Task: estimate the r2SCAN result for tetragonal MgNbPd6 (P4/mmm, tetragonal).
Answer: mass density 10.31 g cm⁻³, mean nearest-neighbour distance 2.755 Å, lattice parameter a 3.941 Å, c-axis lattice parameter 7.835 Å and ⟨dNN⟩ (Nb site, 12-fold coordination) 2.758 Å

Task: estimate the PBEsol result for GaVO4 (P2/c) (on the lattice of GaTaO4).
Answer: computed band-gap energy 1.48 eV

Q: What does AM05 give for Ti2InN (R-3m)?
A: The electronic density of states near the Fermi level (within about 0.2 eV) is 0.597 states/eV per atom, the average electron speed at the Fermi level is 2.521 10⁵ m/s and the energy per atom referenced to the P63/mmc structure is 35.63 meV atom⁻¹.

Q: What does rVV10 give for rhombohedral Ti3SeS5 (R3, rhombohedral)?
A: The min. optical phonon freq. at Γ (imag. as negative) is 85.01 cm⁻¹.

Q: What does r2SCAN give for orthorhombic Y2GeO5 (Cmc2_1, orthorhombic)?
A: The lattice parameter a is 14.86 Å, the unit cell dimension b is 5.471 Å, the c-axis lattice parameter is 5.267 Å, the mass density is 5.127 g cm⁻³, the mean nearest-neighbour distance is 1.964 Å and the min. Y–1NN distance is 2.183 Å.
As measured, Y2GeO5 (phase not stated) has a density of 4.83 g/cm³.

Task: estimate the HSE06 result for tetragonal CaCu2SiTe4 (I-42m, tetragonal) (remark: doubtful: the cell is unstable against strain in DFT).
Answer: B0 42 GPa

Q: What does GW (G0W0 from r2SCAN) give for orthorhombic Be2SbN3 (Cmc2_1, orthorhombic) (fixed Be2PN3 cell)?
A: The computed band-gap energy is 4.11 eV.

Q: What does PBEsol give for tetragonal La2NiO2 (I4/mmm, tetragonal) (remark: doubtful: the cell's symmetry or starting geometry may have kept it from a lower structure)?
A: The average volume per atom is 16.5 Å3/atom.

Q: What does PBEsol give for orthorhombic SrCaNi2Zn (Imm2, orthorhombic)?
A: The min. optical phonon freq. at Γ (imag. as negative) is 97.60 cm⁻¹.

Task: estimate the optB88-vdW result for orthorhombic ordered Cd0.5Hg0.25Zn0.25Se0.5S0.5 (Pmm2, orthorhombic).
Answer: electron band mass 0.04 m0

Q: What does optB88-vdW give for CaF2-type NiSi2 (remark: without LO-TO splitting)?
A: The highest phonon wavenumber at q = 0 (without LO–TO splitting) is 301 cm⁻¹.

Q: What does r2SCAN+rVV10+SOC give for hexagonal Zn4Pt2GaSi (P-6m2, hexagonal)?
A: The average volume per atom is 15.1 Å3/atom.

Task: estimate the PBEsol result for orthorhombic ordered Zn0.25Mg0.75Se0.25Te0.75 (Pmm2, orthorhombic).
Answer: average volume per atom 30.1 Å3/atom

Q: What does r2SCAN0 give for monoclinic TlCu3S2 (C2/m, monoclinic)?
A: The average volume per atom is 18.3 Å3/atom.

Q: What does mBEEF give for h-BN (P = 4 GPa)?
A: The computed direct gap Eg,dir is 5.213 eV.
Measurements on BN (hexagonal (layered), P63/mmc) find a smallest direct gap of 6.42 eV (film, 300 K, photocurrent excitation spectroscopy).

Q: What does PET-OMAD-S (machine-learned potential) give for monoclinic Li2MgGeS2Se2 (C2, monoclinic)?
A: The B0 is 39 GPa.

Task: estimate the PBEsol result for monoclinic ordered AuGaTe1.5Se0.5 (C2, monoclinic) ((001) plane strained biaxially by -2.4%).
Answer: ΔE vs. the undeformed cell 7.693 meV atom⁻¹ and average in-plane stress (σxx + σyy)/2 (tensile > 0) -1.825 GPa

Q: What does HSE06 give for rhombohedral V3N2 (R-3c, rhombohedral)?
A: The computed band-gap energy is 0.00 eV.

Q: What does PBEsol give for orthorhombic ordered LaPtSb0.25P0.75 (Imm2, orthorhombic) (fixed La4Pt4SbAs3 cell)?
A: The min. optical phonon freq. at Γ (imag. as negative) is 18.03 cm⁻¹.

Task: estimate the r2SCAN result for AlN (R3m) (+0.8% uniaxial strain along [0001]).
Answer: lattice parameter a 3.090 Å, c-axis lattice parameter 37.95 Å, mass density 3.253 g cm⁻³, mean nearest-neighbour distance 1.891 Å, min. N–1NN distance 1.889 Å and maximum first-shell bond length around nitrogen 1.907 Å
As measured, unstrained AlN (wurtzite, P63mc) has a density of 3.26 g/cm³ (300 K).

Task: estimate the HSE06 result for In2SiGeO6 (P31m).
Answer: formation energy from the elements -1.77 eV per atom

Q: What does PBEsol give for monoclinic ordered YHf0.75Zr0.25P (C2/m, monoclinic)?
A: The electronic density of states near the Fermi level (within about 0.4 eV) is 0.802 states/eV per atom, the Voigt–Reuss–Hill shear modulus is 63.26 GPa, the Hill Young's modulus EH is 159.1 GPa, the VRH Poisson's ratio is 0.258, the longitudinal acoustic velocity (polycrystalline average) is 5.026 km/s and the polycrystalline transverse sound velocity is 2.872 km/s.

Q: What does r2SCAN+D3(BJ) give for trigonal Ir3P3I5Cl (P31m, trigonal) (remark: doubtful: the gap is so narrow that the bands may be inverted)?
A: The electron band mass is 0.39 m0.

Task: estimate the r2SCAN result for Sc4Ag4AlIn3 (Imm2).
Answer: formation energy from the elements -0.39 eV per atom